We ran r2SCAN+rVV10 on MnIrGe [P-62m] and found that its volume is 15 A^3/atom. When AgAuCF6 [P-1] is calculated with r2SCAN+rVV10, the volume is 14 A^3/atom. We ran r2SCAN on CrCoIrPdPtZn3 [P4/nmm] and found that its volume is 14 A^3/atom. We ran PBEsol on Mn2FeAl3 [P-3m1] and found that its volume is 12 A^3/atom. We ran r2SCAN on Li3CaMnN3 [R-3] and found that its volume is 11 A^3/atom. We ran r2SCAN on Ba3B2 [P4/mbm] and found that its volume is 31 A^3/atom. When Pd3Sn2Se2 [R-3m] is calculated with r2SCAN+rVV10, the volume is 20 A^3/atom. When Mg2MoO5 [P-1] is calculated with r2SCAN, the volume is 12 A^3/atom. When FeNi2Bi [Pmna] is calculated with r2SCAN+rVV10, the volume is 17 A^3/atom. When Ca3Zr4As3 [P2_1/m] is calculated with r2SCAN, the volume is 25 A^3/atom. We ran r2SCAN on Ta2RhZn [R-3m] and found that its volume is 16 A^3/atom. We ran r2SCAN on YPdRuO5 [Pnma] and found that its volume is 13 A^3/atom. We ran r2SCAN+rVV10 on LaHfSbO6 [P-1] and found that its volume is 13 A^3/atom. When Au2Sc2SnS4 [Cm] is calculated with r2SCAN+rVV10, the volume is 21 A^3/atom. We ran r2SCAN on Ti7Si3 [P6_3mc] and found that its volume is 16 A^3/atom. We ran r2SCAN on Fe2S3 [Cc] and found that its volume is 21 A^3/atom. When HfTaMoSe6 [P-1] is calculated with r2SCAN+rVV10, the volume is 23 A^3/atom. We ran r2SCAN+rVV10 on BaGe2 (barium digermanide) [P-3m1] and found that its volume is 27 A^3/atom. In experiments on BaGe2 (I41/amd), the volume is 27.76 Å³/atom (diffraction). When LaYTiO5 [P2_1/c] is calculated with r2SCAN, the volume is 15 A^3/atom. We ran r2SCAN on HfInGa2 [P4/mmm] and found that its volume is 20 A^3/atom. When NiAu2As2 [P-3m1] is calculated with r2SCAN+rVV10, the volume is 16 A^3/atom. We ran r2SCAN on KTmAgO2 [P2/m] and found that its volume is 16 A^3/atom. We ran r2SCAN+rVV10 on NiBSb2 [Cmcm] and found that its volume is 18 A^3/atom. When CaAlGe3 [R-3m] is calculated with r2SCAN, the volume is 22 A^3/atom. When Cr5B2 [Pmmn] is calculated with r2SCAN, the volume is 10 A^3/atom. When Ti2CrAl5 [P4/mmm] is calculated with r2SCAN, the volume is 15 A^3/atom. We ran r2SCAN+rVV10 on Ni4RuTa3Te4 [P2/m] and found that its volume is 19 A^3/atom. We ran r2SCAN on Cu4O [C2/m] and found that its volume is 12 A^3/atom. When Cu2MgSiTeSe3 [Cm] is calculated with r2SCAN, the volume is 23 A^3/atom. When TaSb25Se40 [R3] is calculated with r2SCAN+rVV10, the volume is 30 A^3/atom. When BaLaYMnO6 [Cmcm] is calculated with r2SCAN+U, the volume is 15 A^3/atom. We ran r2SCAN on Ba2N [R-3m] and found that its volume is 36 A^3/atom. In the lab, Ba2N (R-3m) shows a volume of 35.03 Å³/atom (293 K, diffraction).